Simulation summary

PBE+D3(BJ) run on ordered Cd₀.₅Hg₀.₅I₂ in #12 finished: calculated smallest direct gap = 1.218 eV
GFN1-xTB (tight binding) run on ordered MoS₁.₅Se₀.₅ in #156, +1.5% [11̄00] uniaxial strain (remark: doubtful: it relaxed to a cell whose proportions differ from the given one's by over 8%) finished: calculated smallest direct gap = 0.882 eV
vdW-DF-cx run on Rb₅PH₂ in #123 finished: calculated smallest direct gap = 0.383 eV
HSEsol run on AlN in P63/mmc finished: calculated smallest direct gap = 6.566 eV [expt.: AlN (F-43m): smallest direct gap = 5.93 eV (film, spectroscopic ellipsometry)]
GW (G0W0@PBE) run on Sb₂SSeTe in #160, biaxially strained by -2.25% in the (0001) plane, cell otherwise fixed (remark: doubtful: the step to a band edge, which was taken from another method's bands, may not hold here) finished: calculated smallest direct gap = 0.237 eV
MS2 run on ZnC₂Se₂ in #7, ε_biax = +2.4% in the (010) plane (remark: doubtful: the gap is so narrow that the bands may be crossed or inverted) finished: calculated smallest direct gap = 0.234 eV
HSE06@PBE run on Zn₂Ge₂N₃Cl₃ in #146 finished: calculated smallest direct gap = 2.485 eV
HSE06 run on Tl₂TiF₆ in #164 finished: calculated smallest direct gap = 5.045 eV